Within DFT (r2SCAN), Pb2GeSn [P3m1, no. 156] ((0001) in-plane biaxial strain of -0.8%) (remark: without LO-TO splitting) is found to have a highest zone-center phonon of 179 cm⁻¹.
Within PET-OMAD-S (machine-learned potential), MgBeZn2S4 (magnesium beryllium zinc sulfide) [R3m, no. 160] is found to have a bulk modulus of 73 GPa.
Within DFT (r2SCAN), intermetallic LiAgAl2 [P4/mmm, no. 123] (fixed PdAgAl2 cell) is found to have a density of states within about 0.2 eV of the Fermi level of 0.267 states/eV per atom, a mean Fermi velocity of 9.418 10⁵ m/s, a Drude plasma energy (mean over directions) of 6.892 eV, a Drude plasma energy (in the basal plane) of 6.619 eV, a Drude plasma energy (along c) of 7.409 eV and a resistivity times mean free path, ρλ (mean over directions) of 10.92 10⁻¹⁶ Ω m².
Cs2AgNbSe4 (cesium silver niobium selenide) [Fddd, no. 70] was studied in hybrid DFT (HSE06), where its volume equals 37.0 Å³ per atom. Experimentally, Cs2AgNbSe4 (Fddd) has a volume of 34.89 Å³/atom (diffraction).
Within hybrid DFT (HSE06), intermetallic CoPdCu [Imm2, no. 44] (remark: doubtful: it relaxed to a cell whose proportions differ from the given one's by over 8%) is found to have a calculated band gap of 0.00 eV.
Within AM05, ZrNiSi (zirconium nickel silicide) [P63mc, no. 186] (remark: doubtful: it includes the strain energy of another functional's geometry) is found to have a formation energy of -0.95 eV per atom.
Ba2ZrSnO6 (barium zirconium tin oxide) [Fm-3m, no. 225] was studied in rVV10, where its highest zone-centre vibration of the computed cell equals 739.8 cm⁻¹.
GaAl3N4 (gallium aluminum nitride) [P-43m, no. 215] (pressurized to 20 GPa) was studied in DFT-PBEsol, where its volume equals 9.8 Å³ per atom.
Within DFT-PBEsol, rock salt MgSe (+1.2% [001] uniaxial strain) is found to have an energy relative to the unstrained cell of 0.764 meV/atom and a uniaxial stress, positive in tension of 1.303 GPa.
Within DFT-PBEsol, BaCa2I2Br4 [C2, no. 5] is found to have a bulk modulus of 20 GPa.
Within PBEsol+SOC, FePbF6 (iron lead fluoride) [Fm-3m, no. 225] is found to have a magnetic moment of 0.51 μB per atom.
intermetallic TiNbMn2 [P4/mmm, no. 123] was studied in DFT (r2SCAN), where its volume equals 13.7 Å³ per atom.
MoVS3Se [P3m1, no. 156] was studied in rVV10, where its volume equals 18.9 Å³ per atom.
intermetallic BaSrIn [F-43m, no. 216] was studied in hybrid DFT (HSE06), where its elastic constant C44 equals 5.13 GPa, its Poisson's ratio (Hill average) equals 0.320, its longitudinal speed of sound in a polycrystal equals 2.630 km/s, its transverse speed of sound in a polycrystal equals 1.353 km/s and its elastic Debye temperature equals 124.0 K.
Within DFT (r2SCAN), Cd3N [P-6m2] is found to have a density of states within about 0.2 eV of the Fermi level of 0.511 states/eV per atom and a mean Fermi velocity of 4.904 10⁵ m/s.
Ag2CuPSe4 [I-4, no. 82] was studied in hybrid DFT (HSE06), where its volume equals 23.6 Å³ per atom.